α-TeO2 (P41212): theory against experiment

Static dielectric constant. Calculations give 21.9 with r2SCAN+rVV10, 26 with PBE+D3, 21.5 with r2SCAN+D4, 19.6 with PBE0, 20.4 with HSE06+D3, 21.18 with DFT (r2SCAN), 21.57 with r2SCAN+D3(BJ), 24.5 with DFT (PBE), 19.3 with hybrid DFT (HSE06), 26.25 with DFT (PBEsol), 20.8 with B3LYP, 25.2 with BLYP, 27 with DFT-LDA and 20.3 with HSEsol. Experiment gives 23.4 (single crystal, 298 K).

Lattice thermal conductivity at 300 K. Calculations give 3.16 W/(m K) with Boltzmann equation in the hybrid HSE06, by the Boltzmann equation in HSE06, 3.2 W/(m K) with DFT (r2SCAN) and 3.2 W/(m K) with Boltzmann equation in the hybrid HSE06. Measurements give 3 W/(m K) (thermal conductivity, paratellurite, single crystal).

Cohesive energy. Calculations give 3.86 eV/atom with DFT (PBE), 3.51 eV/atom with diffusion Monte Carlo on cohesion (with LDA's fixed nodes), 3.66 eV/atom with AFQMC on cohesion (with the RPA's size correction), 3.71 eV/atom with DFT (r2SCAN), 3.46 eV/atom with the RPA on formation and cohesion (on r2SCAN's orbitals) and 3.85 eV/atom with r2SCAN+rVV10. Experiment gives 3.57 eV per atom (heats of formation) and 241.8 kcal/mol, or 3.495 eV per atom.

C11. Calculations give 52.1 GPa with DFT (r2SCAN), 58.65 GPa with DFT (PBEsol) and 47.99 GPa with MACE-MPA-0 (machine-learned potential). Experiment gives 53.2 GPa, 56 GPa (paratellurite, single crystal, 293 K), 55.7 GPa (single crystal) and 56.12 GPa (tetragonal, single crystal, 298 K).

C12. Calculations give 43.34 GPa with DFT (PBEsol), 47.1 GPa with DFT (r2SCAN) and 32.63 GPa with MACE-MPA-0 (machine-learned potential). Measurements give 51.6 GPa.

Mean speed of sound. Calculations give 2.07 km/s with DFT (r2SCAN). In the lab it is 1.907 km/s (single crystal, 303 K).